Calculated properties

crystal, symmetry, case, theory, remark, result, observed
MoAl, #65, uniaxial strain ε = +4.5% along [100], r2SCAN, -, density of states N(E) averaged over approximately EF ± 0.2 eV 0.600 states/eV per atom; applied uniaxial stress (σ > 0 for tension) 6.434 GPa, -
GeSi2N4, R3m, -, PBEsol, -, volume 8.8 A^3/atom, -
NbMoSe3Te, #156, -, PBE+rVV10L, -, density of states N(E) averaged over approximately EF ± 0.2 eV 0.472 states/eV per atom, -
Zn2Hg2SeTe3, #6, -, PBEsol, -, mean Zn-site bond distance (CN = 4) 2.627 Å, -
HfTaVC2, #160, -, PBEsol, -, volume 12.2 A^3/atom, -
HfMnGe, #189, uniaxial strain ε = +1.5% along [0001], PBEsol, -, mean lateral strain ε_lat -0.645 %, -
VCr2O6, P42/mnm, -, r2SCAN, -, maximum local spin moment 2.530 μB, -
Zn4Ga2O7, #194, uniaxial strain ε = +1.5% along [11-20], PBEsol, -, strain energy 0.922 meV atom⁻¹; applied uniaxial stress (σ > 0 for tension) 1.826 GPa, -
SiGe2C, P-4m2, -, GFN1-xTB (tight binding), -, lowest q = 0 optical phonon frequency ν_opt (minus sign if imaginary) 83.73 cm-1, -
GeSb2S4, -, ultrathin sheet, LDA, doubtful, CBM depth below vacuum 5.28 eV, -
1T-NiTe2, P-3m1, +0.75% biaxial strain in the (10-10) plane, PBE+D3(BJ), -, lowest q = 0 optical phonon frequency ν_opt (minus sign if imaginary) 79.77 cm-1, -
zinc blende ZnSe, -, +2% (111) biaxial strain, GW (G0W0@LDA), -, theoretical direct band gap 1.566 eV, ZnSe (F-43m): band gap = 2.7 eV (p-type)
CdZnSSe, #156, -, r2SCAN+D3(BJ), -, theoretical energy gap 1.16 eV, "Cd0.5Zn0.5S0.5Se0.5 (wurtzite, P63mc): band gap = 2.45 eV (film, 300 K, optical transmission)"
AuIn5Se8, #216, -, PET-OMAD-S (machine-learned potential), -, enthalpy of formation -0.43 eV atom⁻¹, -
AlSn, P-6m2, -, PBE, without LO-TO splitting, highest-frequency Γ mode without LO–TO splitting 221 cm-1, -
monoclinic Cu2GeS3, Cc, "+2% biaxial strain in the (001) plane, other dimensions held", PBEsol, -, strain energy 8.294 meV atom⁻¹; mean in-plane stress σ∥ (positive = tensile) 3.745 GPa, -
InAlP2, #156, "+2% (11-20) biaxial strain, out-of-plane dimension fixed", PBE, -, theoretical energy gap 1.30 eV, "In0.5Al0.5P (zincblende random alloy, F-43m): smallest direct gap = 2.6 eV (film, low-temperature optical absorption)"
GaAl3O6, #146, -, LDA, -, directionally averaged hole effective mass (harmonic mean) 1.778 m0, -
Ga3AsSb2, #44, -, PBE0, -, theoretical direct band gap 1.340 eV, -
TaNbCN, #156, "-3.6% (10-10) biaxial strain, out-of-plane dimension fixed", PBEsol, -, average nearest-neighbor distance 1.972 Å; shortest N–X distance (X in the first shell) 1.975 Å; distance from N to its farthest first-shell neighbor 2.028 Å, -
IrRhAl6, #187, -, vdW-DF2, -, density of states N(E) averaged over approximately EF ± 0.2 eV 0.265 states/eV per atom, -
CuAu-ordered AgInSe2, -, +3% (110) biaxial strain, r2SCAN+rVV10, without LO-TO splitting, highest-frequency Γ mode without LO–TO splitting 214 cm-1, "unstrained AgInSe2 (I-42d): highest zone-centre phonon = 219 cm⁻¹ (single crystal, polarised far-infrared reflectivity at room temperature)"
CrSBr, #59, -, r2SCAN+rVV10, doubtful: it includes the strain energy of another functional's geometry, enthalpy of formation -1.20 eV atom⁻¹, -
AgAlO2, #123, -, r2SCAN+D3(BJ), -, density 5.787 g/cc; average nearest-neighbor distance 1.997 Å; lattice parameter a 3.607 Å; c 3.679 Å; mean Al-site bond distance (CN = 4) 1.804 Å, -
CdTe, #194, -, revPBE, -, B0 44 GPa, CdTe (F-43m): bulk modulus = 42.1 GPa
Ca2CrNiO6, P4/mmm, -, PBEsol, -, density of states N(E) averaged over approximately EF ± 0.2 eV 0.453 states/eV per atom; near-EF spin polarization 61.50 %, -
W3MoS7Se, #156, +2% (0001) biaxial strain, optB88-vdW, doubtful: the gap is so narrow that the bands may be crossed or inverted, theoretical direct band gap 0.674 eV, -
MoRe3S4Te4, R3m, "+3% biaxial strain in the (0001) plane, other dimensions held", PBE, -, average nearest-neighbor distance 2.528 Å; shortest S–X distance (X in the first shell) 2.352 Å; distance from S to its farthest first-shell neighbor 2.360 Å, -
PbS, Fm-3m, on the lattice of PbSe, PET-OMAD-S (machine-learned potential), -, polycrystalline shear modulus in the Voigt-Reuss-Hill approximation 21.63 GPa; VRH Young's modulus 54.35 GPa; elastic stiffness coefficient c11 87.32 GPa; elastic stiffness coefficient c12 12.19 GPa; elastic stiffness coefficient c44 14.68 GPa; Poisson's ratio (Hill) 0.257, "unstrained PbS (Fm-3m): C12 = 29.8 GPa (300 K); unstrained PbS (galena, Fm-3m): shear modulus = 31.9 GPa (298 K, isotropic average), Young's modulus = 83.3 GPa (isotropic mean value for mineral), C11 = 127 GPa (single crystal, 298 K), C44 = 25 GPa (single crystal, 298 K); unstrained PbS (rock salt, Fm-3m): Poisson's ratio = 0.28 (ultrasonic sound velocity)"
MgZn3Te4, #8, -, PBE, -, enthalpy of formation -0.55 eV atom⁻¹, -
Cd6S3Se2Te, #156, -0.75% (0001) biaxial strain, SevenNet-l3i5 (machine-learned potential), -, strain energy 0.774 meV atom⁻¹; mean in-plane stress σ∥ (positive = tensile) -0.571 GPa, -
SnSi2CGe2, #156, +2% (0001) biaxial strain, PET-MAD-S 1.6+D3(BJ) (machine-learned potential), -, volume 19.8 A^3/atom, -